Computed values

According to DFT (PBEsol), In$_5$Cl$_9$ (space group #167) (-1.2% biaxial strain parallel to (0001)) has a lattice constant a of 12.09 Å, a lattice constant c of 17.54 Å, a density of 4.007 g/cm³, a mean distance to the nearest neighbour of 2.653 Å, a shortest distance from Cl to its first shell of neighbours of 2.422 Å and a longest distance from Cl to its first shell of neighbours of 2.639 Å. In experiments on unstrained In5Cl9 (R-3c), a = 12.343, c = 17.831 Å (diffraction).
At the DFT (PBEsol) level, FeCu$_3$ (space group #123) (+2.4% biaxial strain parallel to (001)) shows a lattice constant a of 3.617 Å, a lattice constant c of 3.553 Å, a density of 8.804 g/cm³, a mean distance to the nearest neighbour of 2.535 Å, a shortest distance from Fe to its first shell of neighbours of 2.535 Å and a longest distance from Fe to its first shell of neighbours of 2.558 Å.